Task: estimate the the Boltzmann equation for a metal (on r²SCAN's electron-phonon coupling, with PBEsol's spin-orbit correction) result for rock-salt YBi (#225).
Answer: r2SCAN electron mean free path at 300 K, including any spin-orbit correction 22.3 nm, resistivity due to electron-phonon scattering at 300 K 32.90 micro-ohm cm, line resistivity at 8 nm linewidth and 300 K (square cross-section, r2SCAN with any spin-orbit coupling correction) 104.8 micro-ohm cm, electron Drude lifetime τ_D at T = 300 K from r2SCAN, with spin–orbit correction if any 33.5 fs, resistivity anisotropy ρ_max/ρ_min (r2SCAN, with any spin-orbit correction) 1.00 and phonon-limited resistivity at 300 K along the most conductive direction (r2SCAN, with any spin-orbit correction) 32.90 micro-ohm cm
As measured, it has a resistivity of 20 μΩ cm (single crystal, 300 K, four-probe).

Q: What does linear response in r²SCAN give for Sc6MgRu5 (#71)?
A: The λ_e-ph is 0.26.